First-principles data

- Co₅Ge₂Si₃ (space group P4/mmm, tetragonal), external pressure of 4 GPa: DFT (PBEsol) mean atomic volume 11 Å³/atom
- Ta₂SiGe (space group Immm, orthorhombic): AM05 mean atomic volume 16 Å³/atom
- tantalum(IV) carbide (space group P6₃/mmc, hexagonal): MACE-MPA-0 (machine-learned potential) mean atomic volume 13 Å³/atom [measured: TaC (Fm-3m): volume = 11.04 Å³/atom (diffraction)]
- Bi₄AsTe₄I (space group C2/m, monoclinic), under biaxial strain of +3% in the (100) plane: PET-OMat-S+D3(BJ) (machine-learned potential) mean atomic volume 34 Å³/atom
- AlSc₂Ga₃N₆ (aluminum scandium gallium nitride) (space group P3m1, trigonal), -2% strain applied along the [0001] axis: DFT (PBEsol) mean atomic volume 10 Å³/atom
- α-Sr₃P₂O₈ (space group R-3m, rhombohedral), +1% strain applied along the [11-20] axis: MACE-MPA-0+D3(BJ) (machine-learned potential) mean atomic volume 13 Å³/atom [measured: unstrained Sr3P2O8 (R-3m): volume = 12.76 Å³/atom (300 K, diffraction)]
- Mg₂SSe (space group P3m1, trigonal): DFT (PBEsol) mean atomic volume 24 Å³/atom
- GeS2O6 (space group P21/c): MACE-MPA-0 (machine-learned potential) mean atomic volume 14 Å³/atom
- thortveitite-type magnesium diarsenate (space group C2/m, monoclinic), under biaxial strain of +3% in the (010) plane: DFT (PBEsol) mean atomic volume 12 Å³/atom [measured: unstrained Mg2As2O7 (C2/m): volume = 11.77 Å³/atom (diffraction)]
- zirconium titanate (space group Cmmm, orthorhombic), under biaxial strain of +2.4% in the (001) plane: DFT-LDA mean atomic volume 12 Å³/atom
- SiGe (space group R-3m): optB88-vdW mean atomic volume 22 Å³/atom
- Al₃PAs₂ (space group I-4m2, tetragonal), -0.75% strain applied along the [100] axis: RPBE mean atomic volume 23 Å³/atom
- Lu (space group P63/mmc): SCAN mean atomic volume 28 Å³/atom [measured: volume = 29.50 Å³/atom (diffraction)]
- SiSn (space group Cm, monoclinic): DFT (PBE) mean atomic volume 28 Å³/atom
- Cu₂CdO₄ (copper cadmium oxide) (space group I4₁/amd, tetragonal): SevenNet-0 (machine-learned potential) mean atomic volume 13 Å³/atom
- Ge₈S₂Se₅Te (space group Pm, monoclinic), -1% strain applied along the [100] axis: rev-vdW-DF2 mean atomic volume 24 Å³/atom
- monoclinic scandium sesquioxide: MACE-MPA-0 (machine-learned potential) mean atomic volume 11 Å³/atom [measured: Sc2O3 (Ia-3): volume = 11.80 Å³/atom (diffraction)]
- Ge₂Mo₃C₃Sn₂ (space group P3m1, trigonal): vdW-DF-C09 mean atomic volume 18 Å³/atom
- cubic perovskite potassium trifluoronickelate, -1.2% strain applied along the [110] axis: DFT (PBE) mean atomic volume 13 Å³/atom
- Ti₃Ta₃Al₂C₄ (titanium tantalum aluminum carbide) (space group P3m1, trigonal), under biaxial strain of +1% in the (10-10) plane: MACE-MPA-0 (machine-learned potential) mean atomic volume 13 Å³/atom
- Cd₃PSb (space group Pmm2, orthorhombic), under biaxial strain of +0.5% in the (001) plane: PET-OMat-S (machine-learned potential) mean atomic volume 28 Å³/atom
- Pt₁₀GaAlP₂ (platinum gallium aluminum phosphide) (space group Pmmm, orthorhombic), -1.5% strain applied along the [100] axis: DFT (PBEsol) mean atomic volume 15 Å³/atom
- SnGeO₄ (space group Cmmm, orthorhombic), -1.5% strain applied along the [001] axis: PET-MAD-S 1.6 (machine-learned potential) mean atomic volume 11 Å³/atom
- lanarkite-type lead oxymolybdate, +2% strain applied along the [010] axis: PET-OMat-S (machine-learned potential) mean atomic volume 19 Å³/atom [measured: unstrained Pb2MoO5 (C2/m): volume = 16.98 Å³/atom (diffraction)]
- orthorhombic barium difluoride: optB88-vdW mean atomic volume 18 Å³/atom [measured: BaF2 (Fm-3m): volume = 19.86 Å³/atom (diffraction)]
- Al-Rh-Co compound AlRhCo₂ (space group R-3m, rhombohedral): MACE-MPA-0 (machine-learned potential) mean atomic volume 13 Å³/atom
- Mn-Fe-Ni compound MnFeNi (space group Cm, monoclinic), +1.5% strain applied along the [010] axis: SevenNet-0 (machine-learned potential) mean atomic volume 11 Å³/atom
- Sb₈Te₃Se₉ (space group Pm, monoclinic), +1% strain applied along the [010] axis: PET-OMat-S+D3(BJ) (machine-learned potential) mean atomic volume 28 Å³/atom
- Lu₂ScInN₄ (lutetium scandium indium nitride) (space group I-4m2, tetragonal): DFT (PBEsol) mean atomic volume 13 Å³/atom
- Hg3Zn5S8 (space group P3m1), +2% biaxial strain in the (0001) plane: MACE-MPA-0 (machine-learned potential) mean atomic volume 23 Å³/atom
- Ti2P4S (space group P-6m2): DFT-LDA mean atomic volume 21 Å³/atom
- trilithium tantalate (space group Pmn2₁, orthorhombic), +1% strain applied along the [001] axis: DFT (PBEsol) mean atomic volume 11 Å³/atom [measured: unstrained Li3TaO4 (C2/c): volume = 9.43 Å³/atom (293 K, diffraction)]